crystal & symmetry & theory & ⟨ħω_p⟩ [eV] & measured \\
\hline
YNi2Ga2 & #139 & r2SCAN+rVV10, from the Fermi surface & 4.90 & - \\
Pt2Mo-type MoNi2 & - & r2SCAN, from the Fermi surface & 5.42 & - \\
3R-TaS2 & R3m & r2SCAN+rVV10, from the Fermi surface & 2.30 & TaS2 (P63/mmc): plasma energy = 2.98 eV (roughly, in the basal plane, from the integrated optical conductivity, on a single crystal) \\
Sr3Nb5O15 & #127 & r2SCAN, from the Fermi surface & 2.22 & - \\
Ti2MoIr & #225 & r2SCAN, from the Fermi surface & 5.64 & - \\
Ta2Au & #69 & r2SCAN, from the Fermi surface & 5.81 & - \\
MgAg2Zn & #225 & r2SCAN+rVV10, from the Fermi surface & 8.97 & - \\
YPt5Al2 & #139 & r2SCAN, from the Fermi surface & 4.10 & - \\
In2SnBi2 & #12 & r2SCAN+rVV10, from the Fermi surface & 7.96 & - \\
tetragonal Mo2B & #140 & r2SCAN, from the Fermi surface & 5.77 & - \\
Li3Sr3Cd & #44 & r2SCAN, from the Fermi surface & 3.48 & - \\
Pt2In3 & #164 & r2SCAN+rVV10, from the Fermi surface & 5.44 & - \\
NiAs-type PdTe & - & r2SCAN+rVV10, from the Fermi surface & 5.58 & - \\
Nb4H3Se2S6 & #187 & r2SCAN+rVV10, from the Fermi surface & 0.85 & - \\
Zr8C3N4 & #12 & r2SCAN, from the Fermi surface & 3.58 & - \\
TiCu3 & Pmmn & r2SCAN, from the Fermi surface & 3.61 & - \\
Sr3Si4 & #15 & r2SCAN, from the Fermi surface & 2.36 & - \\
NbFeB & #189 & r2SCAN, from the Fermi surface & 2.22 & - \\
RuRh4 & #166 & r2SCAN, from the Fermi surface & 8.46 & - \\
Li3Ag2 & Cmcm & r2SCAN+rVV10, from the Fermi surface & 5.83 & - \\
InZr4N3 & #194 & r2SCAN, from the Fermi surface & 2.46 & - \\
In2Sn5Bi2 & #12 & r2SCAN+rVV10, from the Fermi surface & 6.49 & - \\
Mn3Co4Si & #139 & r2SCAN, from the Fermi surface & 2.83 & - \\
V3C & #182 & r2SCAN, from the Fermi surface & 3.06 & - \\
Zr5Sn4 & #193 & r2SCAN+rVV10, from the Fermi surface & 2.81 & - \\
Pd3Au2H & #44 & r2SCAN, from the Fermi surface & 5.65 & - \\
Zr2Co2Zn & #71 & r2SCAN+rVV10, from the Fermi surface & 3.22 & - \\
YHf3N4 & R-3m & r2SCAN, from the Fermi surface & 6.91 & - \\
NiPdSi2 & #26 & r2SCAN, from the Fermi surface & 5.11 & - \\
HfZr2N & Cmc21 & r2SCAN, from the Fermi surface & 2.54 & - \\
ScIn2Se4 & #166 & r2SCAN+rVV10, from the Fermi surface & 2.35 & - \\
LaNi2Si2 & #15 & r2SCAN, from the Fermi surface & 3.45 & - \\